First-principles data

Calculations on SnMoS2Se2 (P3m1) (+1.5% equibiaxial strain in (0001), other strain components zero) with rVV10 yield a density of states within about 0.4 eV of the Fermi energy of 0.287 states/eV per atom, an elastic strain energy of 5.099 meV per atom and an avg. in-plane stress (+ = tension) of 2.193 GPa. With HSE06@PBE, we obtain for OsSnTe (Pmn21) a computed direct gap Eg,dir of 1.243 eV. Calculations on PbHfO3 (I4/m) with PBEsol yield a V/N of 16.6 Å^3/atom. Experimentally, PbHfO3 (Pbam) has a volume of 14.10 Å³/atom (100 K, diffraction). Calculations on CsGeI2Br (Pmmm) with HSEsol yield a computed bandgap energy of 2.12 eV. With r2SCAN, we obtain for SrAl2Ga2 (P-3m1) an E_f of -0.24 eV atom⁻¹. Calculations on bct In (at 1 gigapascals) with WC yield a ρ0λ within the basal plane of 6.600 10⁻¹⁶ Ω m² and a ρ0 × λ (∥ c) of 7.430 10⁻¹⁶ Ω m². With r2SCAN, we obtain for nitratine (NaNO3) (R-3c) a lattice constant a of 5.066 Å, a lattice parameter c of 16.25 Å, a calculated density of 2.345 g cm⁻³, an average nearest-neighbor distance of 1.480 Å, a minimum first-shell distance around Na of 2.365 Å and a distance from Na to its farthest first-shell neighbor of 2.365 Å. Measurements on it find a = 5.07, c = 16.822 Å and a density of 2.25 g/cm³ (soda-niter). Calculations on TaSnSe4 (P-3m1) (+1.5% biaxial strain in the (0001) plane) with PBE+D3(BJ) yield a density of states within about 0.2 eV of the Fermi energy of 0.367 states/eV per atom, an elastic strain energy of 4.511 meV per atom and an avg. in-plane stress (+ = tension) of 2.057 GPa. Calculations on MgSn2O5 (Cmcm) (under uniaxial strain of +1% in the [010] direction) with rigid-ion Morse (force field) yield an elastic strain energy of 0.803 meV per atom and a σ_uniaxial (tensile > 0) of 1.984 GPa. With SCAN, we obtain for MgCl2 (P42/mnm) (-2% biaxial strain in the (001) plane) a V/N of 21.0 Å^3/atom. Experimentally, unstrained MgCl2 (P-3m1) has a volume of 22.68 Å³/atom (diffraction). With vdW-DF-cx, we obtain for Zn6SeTe5 (P3m1) (under uniaxial strain of -1% in the [1-100] direction) an electron effective mass of 0.12 m_0. With PBE, we obtain for GaBP2 (P-4m2) a calculated density of 3.719 g cm⁻³, an average nearest-neighbor distance of 2.122 Å, a lattice constant a of 3.504 Å, a lattice parameter c of 5.182 Å and an average nearest-neighbor distance at the 4-coordinate B site of 2.059 Å. Calculations on NaMg14Nb (P-6m2) ((11-20) in-plane biaxial strain of -1.5%) with PBEsol yield a lattice parameter c of 10.00 Å, a calculated density of 2.162 g cm⁻³, an average nearest-neighbor distance of 3.042 Å, a minimum first-shell distance around Nb of 2.982 Å, a distance from Nb to its farthest first-shell neighbor of 3.238 Å and a strain component in the direction normal to (11-20) of 2.121 %. With rVV10, we obtain for GeSb2S4 (R3m) (at 6 gigapascals) a V/N of 21.7 Å^3/atom. Calculations on HfGeO4 (P-4m2) with r2SCAN yield an electron effective mass of 0.29 m_0. Calculations on Ta3Nb3C2N (P3) with MS2 yield a density of states within about 0.2 eV of the Fermi energy of 0.331 states/eV per atom.